Computed values

We ran PBEsol on Cu2O (Pn-3m) (under biaxial strain of -0.75% in the (001) plane) and found that its calculated smallest direct gap is 0.535 eV. In experiments on unstrained Cu2O (Pn-3m), the band gap is 2.0 eV (0 K).
When ordered ZrS1.5Se0.5 (P3m1) is calculated with rev-vdW-DF2, the calculated smallest direct gap is 0.983 eV.
We ran HSE06@PBE on CuPt-ordered InAlP2 (R3m) (at 1 GPa) and found that its calculated smallest direct gap is 2.477 eV. Measurements on Al0.5In0.5P (alloy, F-43m) find a smallest direct gap of 2.69 eV (film, 5 K).
When In2YAlN4 (Cm) is calculated with SCAN, the calculated smallest direct gap is 1.141 eV.
We ran PW91 on CO2 (C2) (-1.5% biaxial strain in the (001) plane) and found that its calculated smallest direct gap is 7.818 eV.
We ran HSE06@PBE on ordered Sn0.25Si0.75O2 (R3m) (P = 5 GPa) and found that its calculated smallest direct gap is 5.297 eV.
When Te3MoO12 (P4/m) is calculated with PBEsol, the calculated smallest direct gap is 0.864 eV.
We ran GFN1-xTB (tight binding) on 6H-SiC (P63mc before relaxation) and found that its calculated smallest direct gap is 2.961 eV. As measured, SiC (cubic, F-43m) has a smallest direct gap of 6.0 eV (300 K).